Simulation summary

Q: What does MACE-MPA-0 (machine-learned potential) give for Co2PdPtSiGe3 [Pm]?
A: The G_H is 60.90 GPa, the aggregate Young's modulus Y (VRH) is 160.8 GPa, the Γ-point frequency of the computational cell's topmost phonon branch is 305.8 cm^-1 and the mixing energy relative to PtPdCo2Si4 and PtPdCo2Ge4 in the Pm structure is 9.794 meV per atom.

Q: What does optB86b-vdW give for CaCu5-type LaNi5 [P6/mmm]?
A: The density of states within about 0.4 eV of the Fermi energy is 1.095 states/eV per atom, the spin polarization near E_F is -27.57 % and the maximum site-projected spin moment is 0.310 μB.

Q: What does PBE give for the (100) surface plane of C38-type AlMnGe (7.7 Å thick) (remark: doubtful: it includes the strain energy of another functional's geometry)?
A: The E_surf is 1.3 J/m2.

Task: estimate the HSE06@PBE result for AlInO3 [Cm].
Answer: calculated electronic band gap 3.6 eV

Task: estimate the r2SCAN+D3(BJ) result for a neutral missing Pt atom (v_{Pt}) in PtHfS4 [C2/m] (36-atom supercell).
Answer: mean outward relaxation of the nearest neighbours around the defect 0.094 Å and maximum host-atom displacement Δr_max 0.329 Å

Task: estimate the LDA result for a neutral Al vacancy in MoAl12 [Im-3] (26-atom cell, Mo-rich) (remark: doubtful: it includes the strain energy of another functional's geometry).
Answer: energy of formation 1.7 eV

Q: What does LDA give for the (111) surface of Pt3Cd [Pm-3m] (11.5 Å film)?
A: The calculated electronic band gap is 0.0 eV.

Q: What does r2SCAN give for neutral Al on the Co site (Al_{Co}) in Al5Co [P2/m] (36-atom supercell)?
A: The density of states within about 0.4 eV of the Fermi energy is 0.370 states/eV per atom.

Task: estimate the LDA result for ZrTiNTe2 [R3m].
Answer: density of states within about 0.2 eV of the Fermi energy 0.400 states/eV per atom

Task: estimate the PBE result for the (100) surface of ZrTi2O [Cmmm] (9.3 Å film).
Answer: mean nearest-neighbour distance 2.139 Å, distance between the top and bottom atomic planes of the slab 7.270 Å and minimum nearest-neighbour distance 2.069 Å

Task: estimate the PET-OMat-S (machine-learned potential) result for the (100) surface plane of InNi2Sb [Pmn21] (3.8 Å thick).
Answer: E_surf 0.8 J/m2

Task: estimate the PBEsol result for the (110) surface of rock-salt AlAs [Fm-3m] (13.0 Å film).
Answer: mean nearest-neighbour distance 2.570 Å, distance between the top and bottom atomic planes of the slab 11.37 Å and minimum nearest-neighbour distance 2.502 Å

Task: estimate the PBEsol result for NiAl [C2/m].
Answer: ΔH_f -0.6 eV atom⁻¹
In experiments on NiAl (Pm-3m), the formation enthalpy is -132.6 kJ/mol (solution calorimetry).

Task: estimate the PBE result for the (100) surface plane of CoW2B2 [Immm] (6.3 Å thick) (remark: doubtful: it includes the strain energy of another functional's geometry).
Answer: E_surf 3.9 J/m2

Q: What does LDA give for ordered Sn0.5Si0.5O2 [Cmmm] (biaxial ε_∥ = +1.5% on (001) ≡ {001}_tet)?
A: The calculated widest band gap in the vicinity of the Fermi level is 1.636 eV and the calculated HOMO-LUMO energy gap ΔE_HL is 1.636 eV.

Q: What does revPBE give for the (111) surface plane of ZnAg3 [Pm-3m] (9.2 Å thick)?
A: The electron work function is 4.4 eV.

Task: estimate the PBE result for HfZr2Ti2N5 [I4/mmm].
Answer: lattice parameter a 3.158 Å, unit-cell parameter c 22.40 Å, calculated density 7.831 g/cc, mean nearest-neighbour distance 2.202 Å and minimum nearest-neighbour distance 2.192 Å

Q: What does PBE give for Pb3CdRh2 [Fmm2] (remark: without LO-TO splitting)?
A: The highest optical phonon frequency at Γ is 174 cm^-1.

Q: What does LDA give for the (010) surface plane of ordered NbW0.5Mo0.5 [Cmmm] (6.8 Å thick)?
A: The density of states within about 0.2 eV of the Fermi energy is 1.087 states/eV per atom.

Task: estimate the mBJ result for a Te dopant on a Cl site (Te_{Cl}) (next to 6 K) in K5CsCl6 [C2/m] (x_Te = 16.7%).
Answer: calculated HOMO-LUMO energy gap ΔE_HL 0.136 eV

Task: estimate the LAK result for the (010) surface plane of α-SnS [Pnma] (8.0 Å thick).
Answer: calculated electronic band gap 1.4 eV
Experiment gives bulk SnS (alpha-SnS, orthorhombic Pnma) a band gap of 1.05 eV.

Q: What does TPSS give for the (11-20) surface plane of AlBN2 [P3m1] (4.3 Å thick)?
A: The calculated electronic band gap is 2.1 eV.

Task: estimate the PBEsol result for an As dopant on an O site (As_{O}) (next to 2 Hf) in ordered BaHf0.5Zr0.5O3 [P4/mmm] (sublattice concentration 1/18).
Answer: substitution energy E_sub 7.8 eV

Task: estimate the PBE+D3(BJ) result for a sheet of Sb4S3Te3 [Cm] (1 layer).
Answer: ΔH_f -0.1 eV atom⁻¹

Task: estimate the B3LYP result for a neutral Pb vacancy (site 1 of 2) in PbGeC2 [P3m1] (32-atom cell) (remark: doubtful: a missing or small moment may come from starting with too little spin, or none).
Answer: calculated HOMO-LUMO energy gap ΔE_HL 0.000 eV, total spin magnetic moment of the cell 0.000 μB and maximum site-projected spin moment 0.000 μB

Task: estimate the PBE result for ordered Hf0.5Zr0.5SiO4 [I-4].
Answer: calculated density 6.262 g/cc, mean nearest-neighbour distance 1.754 Å, lattice parameter a 4.771 Å, unit-cell parameter c 10.58 Å and mean nearest-neighbour (NN) distance of silicon for a coordination number of 4 1.675 Å

Task: estimate the PBE result for the (010) surface plane of ordered Ga0.25Al0.75N [Cm] (6.3 Å thick).
Answer: E_surf 2.0 J/m2

Task: estimate the PBE+D3(BJ) result for an atomically thin sheet of MoSSe [P63mc] (3 layers thick) (remark: doubtful).
Answer: ionization potential 3.8 eV

Q: What does PET-OMat-S (machine-learned potential) give for a neutral missing N atom (v_{N}) (next to 1 Ge and 2 Si) in ordered Ge1.5Si1.5N4 [P31c] (relative to the pure elements, supercell of 28 atoms)?
A: The energy of formation is 4.1 eV.

Q: What does AM05 give for ordered SnSi1.5Ge1.5C [P1]?
A: The density of states within about 0.4 eV of the Fermi energy is 0.109 states/eV per atom.

Q: What does PBE give for a Ca dopant on a Na site (Ca_{Na}) in Na6S2O8FCl [Fm-3m] (sublattice concentration 1/12) (remark: doubtful)?
A: The total spin magnetic moment of the cell is 0.192 μB and the maximum site-projected spin moment is 0.042 μB.

Task: estimate the PBEsol result for a vanadium dopant on a Sn site in SnSi2Ge3 [P3m1] (sublattice concentration 1/4).
Answer: density of states within about 0.4 eV of the Fermi energy 0.195 states/eV per atom, spin polarization near E_F 38.22 %, total spin magnetic moment of the cell 1.127 μB and maximum site-projected spin moment 1.183 μB